DFT results

Within r2SCAN+rVV10, Na2LiSn3N3 (P31m) is found to have a bulk modulus of 57 GPa. BeSiB2 (I41/amd) was studied in DFT-r2SCAN, where its G equals 160 GPa and its Young's modulus equals 366 GPa. Within DFT-r2SCAN, a (3 1 1)-oriented LiTaAl$_{2}$ surface (P4/mmm, #123) is found to have a surface energy per unit area of 1.9 J m⁻². Within DFT-r2SCAN, a (1 0 $\bar{2}$)-oriented MnCoSi$_{2}$ surface (P2$_{1}$, #4) is found to have a WF of 4.5 eV. Sr$_{3}$SiO (P6$_{3}$/m, #176) was studied in DFT-HSE06, where its theoretical E$_{gap}$ equals 1.6 eV. When Sr3SiO (Pnma) is measured, the band gap is 0.84 eV (powder, diffuse reflectance). Within DFT-r2SCAN, yttrium metaborate (YB$_{3}$O$_{6}$) (C2/c, #15) is found to have a density of 3.71 g/cm3, an energy relative to competing phases of 71 meV/atom and a crystal binding energy relative to isolated atoms of 6.87 eV/atom. Within r2SCANh, AgMg$_{2}$GaS$_{4}$ (I$\bar{4}$2m, #121) is found to have a formation energy of -1.2 eV/atom. Within DFT-r2SCAN, Hf$_{8}$ON$_{7}$ (Fm$\bar{3}$m, #225) is found to have a volume per atom of 12 Å3/atom.